Simulation summary

[PBEsol] Co5O8 in F-43m: calculated band gap = 0.00 eV
[PBEsol] SnCdAu2S4 in I-42m: calculated band gap = 0.00 eV
[PBEsol] Cd3SbBr3 in Pm-3m, -3.6% biaxial strain parallel to (111), zero out-of-plane strain: calculated band gap = 0.00 eV
[HSE06] LaRbS2 in P63/mmc, same cell size and shape as RbYbS2: calculated band gap = 3.05 eV; vs expt.: LaRbS2 (R-3m): band gap 3.84 eV (doped, band edge in photoluminescence excitation)
[DD-r²SCANH] C14H8Se2 in P21/c, at 1.5 gigapascals: calculated band gap = 4.01 eV
[DD-RSH-CAM] thoreaulite (SnTa2O6), biaxial ε_∥ = -1.5%, (010) plane: calculated band gap = 3.46 eV
[r²SCAN+rVV10] BaSr2Zn3O6 in C2: calculated band gap = 2.72 eV
[GW (G0W0 from r²SCAN)] C10H12N2 in P21/c: calculated band gap = 6.52 eV
[v2-sregTM] URuGa5 in P4/mmm (remark: not the ground state): calculated band gap = 0.00 eV
[PBEsol+SOC] PbTh in R-3m: calculated band gap = 0.00 eV
[PBEsol] Hf5MoC4N2 in C2/m: calculated band gap = 0.00 eV
[mBJ] SnGeO4 in Cmmm: calculated band gap = 2.96 eV
[HSE06] Ge2SnCl7F in Cm: calculated band gap = 2.73 eV
[MN15] C12H14Cl4N4O2Pt in P-1, at 6 gigapascals: calculated band gap = 4.53 eV
[HSE06] MoCl4 in Cmmm (remark: doubtful): calculated band gap = 1.08 eV
[HSE06] AlNi12P3 in P4/mmm, at 3 gigapascals: calculated band gap = 0.00 eV
[HSE06] cinnabar CdTe in P3121, sheared by +1.5% between the [11-20] and [1-100] axes: calculated band gap = 1.03 eV; vs expt.: unstrained CdTe (sphalerite, F-43m): band gap 1.5 eV (at Γ)
[DSH] TiPbO3 in R3c: calculated band gap = 4.02 eV
[M08-SO] CuSrSF in P4/nmm, -3.6% strain along [001], no Poisson relaxation: calculated band gap = 5.60 eV; vs expt.: unstrained CuSrSF (P4/nmm): band gap 3.1 eV
[SCAN+rVV10] PtTiS2Se2 in P-3m1: calculated band gap = 0.00 eV
[HISS] C22H19NOSe in P1, at 1 GPa: calculated band gap = 3.41 eV
[PBEsol] VCsCl3 in P63/mmc, biaxial ε_∥ = +0.5%, (0001) plane (remark: doubtful: the run may have ended in a false, metastable or unconverged electronic or spin state): calculated band gap = 0.00 eV
[optB88-vdW] Pt5AgSi in P4/mmm: calculated band gap = 0.00 eV
[PBEsol+DMFT] MnCr in P4/nmm: calculated band gap = 0.00 eV
[PBEsol+SOC] Gd2CN2O2 in P-3m1, biaxial ε_∥ = +0.75%, (0001) plane: calculated band gap = 2.68 eV
[PBEsol+DMFT] NiAuAgIn2 in P3m1: calculated band gap = 0.00 eV
[LDA] Ti2N2BrI in Pmm2: calculated band gap = 0.00 eV
[BEEF-vdW] RbCsH2Cl4 in I422, at 1 gigapascals: calculated band gap = 5.68 eV
[r²SCAN+rVV10] Nb2CSe2 in R-3m: calculated band gap = 0.00 eV
[HSE06+D3] Hf2SnS5Se in P3m1: calculated band gap = 1.28 eV
[LDA+U] MnAg2Cl4 in I-4: calculated band gap = 1.98 eV
[HSEsol] AgAu in Pm-3m: calculated band gap = 0.00 eV